Ti₃Sc₃N₅ (C2/m) by DFT-PBEsol -> K0 207 GPa
Zn₂AuSc₃N (Fd3̄m) by DFT-r2SCAN -> K0 121 GPa
Ti3N4 (Pm-3m) by r2SCAN+rVV10 -> K0 273 GPa [lab value: Ti3N4 (I-43d): bulk modulus = 290 GPa (X-ray P-V equation of state in a diamond anvil cell)]
Mo₂Ni₆Sb₂O₁₇ (R32) by r2SCAN+U+rVV10 -> K0 92 GPa
Cu₁₃La₂Ba₂ (R3̄m) by DFT-r2SCAN -> K0 29 GPa
PtMgSi (P6̄2m) by DFT-r2SCAN -> K0 143 GPa
LiCaGaAsS (R-3m) by DFT-r2SCAN -> K0 57 GPa
Ti₄SiB₆ (Cmmm) by DFT-r2SCAN -> K0 232 GPa
pseudobrookite Ti₂MgO₅ by DFT-r2SCAN -> K0 178 GPa [lab value: bulk modulus = 158 GPa (karrooite, pseudobrookite type, disordered cations, isothermal, K' fixed at 4, high-pressure X-ray diffraction)]
Cs2Sn2WN4 (R-3) by r2SCAN+rVV10 -> K0 33 GPa
Lu₂GdH₃O₃ (I4̄m2) by DFT-r2SCAN -> K0 139 GPa
CoFe₃B₈ (Pm) by DFT-r2SCAN -> K0 314 GPa
Cd₂Cs₂O₃ (P2₁/c) by DFT-r2SCAN -> K0 58 GPa
Al₄La (Imma) by DFT-r2SCAN -> K0 71 GPa
CdCa₄O₅ (R3̄m) by r2SCAN+rVV10 -> K0 126 GPa
Ti₅ScN₃ (C2/m) by DFT-PBEsol -> K0 179 GPa
AlYGeTe (P3̄m1) by DFT-r2SCAN -> K0 29 GPa
AlZn₁₂Mg₃OF₃₁ (P1) by r2SCAN+rVV10 -> K0 112 GPa
CrNaCs₂F₆ (R3̄m) by r2SCAN+U -> K0 40 GPa
Nb₂ScC₃ (P3̄m1) by DFT-r2SCAN -> K0 258 GPa
CuAl2SiO6 (P1) by r2SCAN+U -> K0 238 GPa
Al₃Pm₈N₆ (P3̄m1) by DFT-r2SCAN -> K0 112 GPa
Sc₂O (P3̄m1) by r2SCAN+rVV10 -> K0 114 GPa
BaSrO₄ (C2/m) by DFT-r2SCAN -> K0 80 GPa
Th₄N₅ (R3̄m) by DFT-r2SCAN -> K0 161 GPa
Ta₉Zr₄C₁₁ (P3̄m1) by DFT-r2SCAN -> K0 281 GPa
Fe₂SbAs₃ (P2₁) by r2SCAN+rVV10 -> K0 112 GPa
Hf₈CsN₁₁ (P3̄m1) by DFT-r2SCAN -> K0 57 GPa
Gd3SiO5N (Cmc21) by DFT-r2SCAN -> K0 144 GPa
Sn₂Sr₅P₆ (Pbam) by DFT-r2SCAN -> K0 48 GPa
K-β-alumina (Al₁₁KO₁₇) by DFT-r2SCAN -> K0 168 GPa
Th₂Al₈La₅SrO₂₄ (P4̄m2) by DFT-r2SCAN -> K0 202 GPa